Computed values

Ru5Si3(201) surface (space group Pbam, orthorhombic) by DFT-r2SCAN → specific surface energy 2.2 J m⁻²
Li3Cu3In6Sn2S14 (space group P1) by a switching path (energies and Berry phases in r2SCAN+rVV10) → intrinsic ferroelectric switching field Esw 62.6 MV/cm
Al2GaMoNb4 (space group I4/mcm, tetragonal), temperature: 300 by PET-OMAD, anharmonic (SCPH), static frequency at 300 K, on a structure that the potential relaxed and DFT didn't → static-limit frequency of the softest q = 0 optical phonon at 300 K from SCPH with a machine-learned force field 59 cm-1
Ti2ScRbO6 (space group P21/m, monoclinic) by PBE0 → formation energy from the elements -3.2 eV/atom
Cu2Pd2Li (space group Amm2, orthorhombic) by DFT-r2SCAN → bulk resistivity at room temperature 4 uOhm cm
ZrBeP2 (space group I-42d) by DFT-HSE06 → calculated band gap Eg 1.2 eV
Nb7TaGa8Ba16O48 (space group P3m1, trigonal) by DFT-r2SCAN → cell volume per atom 13 Å³/atom
TiAuAl (space group P63/mmc) by DFT-r2SCAN → net magnetic moment μ 0.0 μB/atom
Ni12SrB6 (space group R-3m, rhombohedral) by r2SCAN, from the optical spectrum → free-carrier plasma energy 3.24 eV
ZnMgS2 (space group P-4m2, tetragonal) by DFT-r2SCAN → formation energy from the elements -1.3 eV/atom
Pt2Zn2GeO8 (space group C2/m, monoclinic) by DFT-r2SCAN → bulk modulus 144 GPa
Zn4B6O12S (space group I-43m, cubic) by DD-r2SCANH with spin-orbit coupling → offset of the lowest direct gap above the band gap computed with DD-r²SCANH 0.00 eV
Mg6Zn2NiO9 (space group P-3m1) by DFT-r2SCAN → elastic shear modulus 111 GPa, E-modulus 275 GPa
ThAg4La2Tl2Te8 (space group C2/m, monoclinic) by DFT-r2SCAN → formation energy from the elements -1.0 eV/atom
ScTlSe2(0001) surface (space group R-3m, rhombohedral) by DFT-r2SCAN (remark: may be polar) → specific surface energy 0.7 J m⁻²
FeO (iron(II) oxide) (space group Immm, orthorhombic) by r2SCAN+U → cell volume per atom 10 Å³/atom; vs expt.: FeO (R-3m): volume = 10.04 Å³/atom (12 K, diffraction)
As4S5 (space group P21/m) by G0W0 with the Bethe-Salpeter equation (from r2SCAN) → lowest G₀W₀-BSE excitation energy at Q = 0 2.83 eV, calculated exciton binding energy included in the optical gap 0.27 eV
HfPbS3 (space group R3c, rhombohedral) by r2SCAN+rVV10 → formation energy from the elements -1.3 eV/atom
Ti8CN6 (space group Fm-3m) by DFT-r2SCAN → net magnetic moment μ 0.0 μB/atom
MnO (manganese(II) oxide) (space group I-4m2, tetragonal) by r2SCAN+U → formation energy from the elements -2.0 eV/atom; vs expt.: MnO (Fm-3m): formation enthalpy = -384.9 kJ/mol (298 K, nonstoichiometric compound)
MoO3-II (space group P21/m), (001) surface by r2SCAN+D4 → specific surface energy 0.2 J m⁻²
half-Heusler SnCuMg by DFT-r2SCAN → ρ 5.82 g/cc, formation energy ΔEcp relative to the most competing phases -33 meV atom⁻¹, E_coh 3.14 eV/atom, N(EF) 0.33 per eV per atom
Nb4C3O2 (space group Cm) by DFT-r2SCAN → net magnetic moment μ 0.0 μB/atom
FeTl2LiF6(111) surface (space group Fm-3m, cubic) by DFT-r2SCAN → specific surface energy 0.3 J m⁻²
Pt3MnO8 (space group P2/m, monoclinic) by DFT-r2SCAN (remark: without scattering by spins) → r2SCAN-BTE κl ∥ a at 300 K 38.78 W/(m·K), b-axis κl at T = 300 K obtained by solving the BTE with the r²SCAN functional 58.01 W/(m·K), κL,c(300 K) from DFT (r2SCAN) + phonon BTE 40.33 W/(m·K), average lattice thermal conductivity κL at 300 K without isotope scattering (Boltzmann transport equation, r2SCAN) 46.27 W/(m·K), maximum directional lattice thermal conductivity at 300 K from the Boltzmann transport equation with r2SCAN 58.01 W/(m·K)
MgCsH3 (space group P63/mmc, hexagonal), temperature: 300 by Boltzmann equation in r2SCAN → mean phonon Γ/ω (r2SCAN, 300 K) 2.5 %, fraction of the phonon thermal conductivity carried by interband tunneling at 300 K (r2SCAN BTE) 1.00 %
V2CH (space group I41/amd, tetragonal) by DFT-r2SCAN → cell volume per atom 8 Å³/atom
Ta2O5 (tantalum pentoxide) (space group C2, monoclinic) by r2SCAN+rVV10 → cell volume per atom 11 Å³/atom; vs expt.: Ta2O5 (Pmmm): volume = 12.73 Å³/atom (diffraction)
Mo2SiS6 (space group P-3m1, trigonal) by optB86b-vdW → net magnetic moment μ 0.0 μB/atom
SiOSe (space group I212121, orthorhombic) by r2SCAN+rVV10 → cell volume per atom 20 Å³/atom
K3Nb3O12B2 (space group P31m, trigonal) by DFT-r2SCAN → cell volume per atom 13 Å³/atom; vs expt.: volume = 13.16 Å³/atom (diffraction)
InAuSiTe4 (space group C2, monoclinic) by Boltzmann equation in r2SCAN+rVV10 → fraction of the phonon thermal conductivity carried by interband tunneling at 300 K (r2SCAN BTE) 4.30 %, anisotropy factor κ_lat(max)/κ_lat(min) at T = 300 K from the BTE with the r2SCAN meta-GGA 3.91, lattice thermal conductivity along the least conductive direction at 300 K (BTE, r2SCAN) 0.43 W/(m·K), mean phonon Γ/ω at 300 K (r2SCAN BTE) 2.63 %, average lattice thermal conductivity at 300 K from the Boltzmann transport equation with r2SCAN 1.02 W/(m·K)